1. trigonal Ga2AlP3 (11-20) surface (P3m1, No. 156), 5.7 Å thick film: PW91 electron affinity 5.12 eV
2. trigonal Ga2TeSe (P-3m1, No. 164), two-dimensional (2D) nanosheet, 1 monolayer: PBE0@PBE (remark: doubtful) electron affinity 3.17 eV
3. tetragonal Al5P3Sb2 (100) surface (I-4m2, No. 119), 4.1 Å thick film: PBEsol electron affinity 3.84 eV
4. monoclinic HfZrSe4 (C2/m, No. 12), two-dimensional (2D) nanosheet, 2 monolayers: PBE+D3(BJ) electron affinity 5.15 eV
5. 3R-tungsten disulfide (R3m, No. 160), two-dimensional (2D) nanosheet, 2 monolayers: r2SCAN (remark: doubtful) electron affinity 3.96 eV
6. monoclinic Al6P4SbAs (010) surface (Cm, No. 8), 17.9 Å thick film: HSE06@PBE electron affinity 4.25 eV
7. β-cristobalite silica (110) surface (I-42d, No. 122), 7.1 Å thick film: revPBE+D3(BJ) electron affinity 4.29 eV [expt.: SiO2 (phase not stated): electron affinity 0.9 eV]
8. beta-lithium antimonide (110) surface, 9.2 Å thick film: PBEsol electron affinity 2.92 eV [expt.: Li3Sb (hexagonal, P63/mmc): electron affinity 2.9 eV (n-type)]
9. InGa2P2As, (100) surface slab, approximately 8 Å thick, indexed in the ordered unit cell, with N on the outermost As sites: PBE electron affinity 4.22 eV
10. rhombohedral InGaSe2 (R3m, No. 160), two-dimensional (2D) nanosheet, 1 monolayer: PBE+D3 (remark: doubtful) electron affinity 4.23 eV
11. beta-gallium oxide (100) surface, 17.9 Å thick film: PBE electron affinity 4.90 eV [expt.: electron affinity 4 eV (single crystal, (100) face, photoemission spectroscopy)]
12. tetragonal SrTiO3 (I4/mcm), (100) surface, 11.0 Å film: HSE06 electron affinity 3.21 eV [expt.: SrTiO3 (perovskite, Pm-3m): electron affinity 4.1 eV]